K(IF5)2(HF2) (I4/mcm): calculated and measured properties

Volume: calculated: r²SCAN 15.92 Å³/atom | expt.: 15.53 Å³/atom (113 K, diffraction)